Computed values

* Y6Co4AgAu (I4/mmm): MACE-MPA-0 (machine-learned potential) average volume per atom 20.6 Å^3/atom
* Sc2PtCu2 (I4/mmm), under uniaxial strain of -2.4% in the [110] direction: PET-OMat-S (machine-learned potential) average volume per atom 16.2 Å^3/atom
* TaNb5P6 (Amm2), -2% biaxial strain in the (100) plane: PET-MAD-S 1.6 (machine-learned potential) average volume per atom 15.5 Å^3/atom
* ferrous pyrophosphate (Fe2P2O7) (C2/m): LDA average volume per atom 10.5 Å^3/atom; vs measured: Fe2P2O7 (P21/c): volume = 11.11 Å³/atom (298 K, diffraction)
* NaICl2 (P6_3/mmc): PBEsol average volume per atom 32.0 Å^3/atom
* Al6MoO12 (R-3): r2SCAN+D3(BJ) average volume per atom 9.0 Å^3/atom
* antiperovskite Ti3AlN, (111) biaxial strain, ε = -3%: r2SCAN average volume per atom 13.6 Å^3/atom
* TlAg2BiCl6 (R-3): PBEsol average volume per atom 29.9 Å^3/atom
* LaMnGe (P4/nmm), under uniaxial strain of +1% in the [001] direction: LDA average volume per atom 19.8 Å^3/atom
* ScAg2O4 (I4_1/a), (001) biaxial strain, ε = +2%: PET-OMat-S (machine-learned potential) average volume per atom 12.1 Å^3/atom
* TiIr4Ge3 (I4/mmm): BEEF-vdW average volume per atom 15.1 Å^3/atom
* thallium hexafluoroantimonate (TlSbF6) (R-3m), initially C2/m: LDA average volume per atom 15.0 Å^3/atom
* Ti4TaSi5 (P4/mmm): r2SCAN average volume per atom 14.6 Å^3/atom
* Lu3PdNi2 (P4/mmm), (100) biaxial strain, ε = +1%: r2SCAN average volume per atom 18.5 Å^3/atom
* SrRh2Si2 (I4/mmm): HSE06 average volume per atom 17.8 Å^3/atom
* BaNiTe2O8 (R-3): LDA average volume per atom 13.4 Å^3/atom
* Sc4NbP5 (Immm): PBEsol average volume per atom 17.4 Å^3/atom
* Sr2Ti3O8 (C2/m): r2SCAN average volume per atom 13.4 Å^3/atom
* BaLa2MnS5 (I4/mcm), spins alternating (101) planes: PBEsol average volume per atom 23.2 Å^3/atom; vs measured: BaLa2MnS5 (I4/mcm): volume = 24.61 Å³/atom (diffraction)
* CsSnBiBr6 (P312): r2SCAN average volume per atom 44.3 Å^3/atom
* ZrSnTe4 (Cmc2_1): HSE06+D3 average volume per atom 31.9 Å^3/atom
* Co2Ge (Pnma), no spin: PBEsol average volume per atom 11.0 Å^3/atom
* Ni2CuIn5 (Imm2), under 12 GPa pressure: HSE06 average volume per atom 17.2 Å^3/atom
* C6H10O3 (P3_2), under 8 GPa pressure: HSE06+D3(BJ) average volume per atom 6.4 Å^3/atom; vs measured: C6H10O3 (P32) at ambient pressure: volume = 8.81 Å³/atom (180 K, diffraction)